First-principles data

compound & space group & case & observed & functional & result \\
\hline
tungsten iron carbide (W6Fe6C) & Fd-3m, No. 227 & - & - & r2SCAN & net magnetization 1.08 μ_B/atom \\
Cl & Cmce, No. 64 & - & - & r2SCAN & electron effective mass 4.06 m0 \\
Pb3GeO5 & P21 & - & - & HSE06 & calculated direct band gap 3.48 eV; volumetric mass density 7.97 g cm⁻³; ΔE vs. competing phases 4 meV/atom \\
Cu3(SeO3)2F2 & C2/m & - & - & r2SCAN+U+rVV10 & net magnetization 0.00 μ_B/atom \\
Sc4GeTe3 & C2/m & (101) surface & - & r2SCAN & surface energy σ 0.55 J/m2 \\
Ge3Te4 & R-3m & - & - & phonons alone in r2SCAN, at 300 K & r2SCAN electron mean free path at 300 K 2.9 nm \\
barium copper arsenide (BaCu4As2) & R-3m, No. 166 & - & volume 18.09 Å³/atom (diffraction) & rev-vdW-DF2 & V/N 17.9 Å³ per atom \\
HgCd4O5 & I4/m & - & - & r2SCAN & ΔHf -1.05 eV/atom \\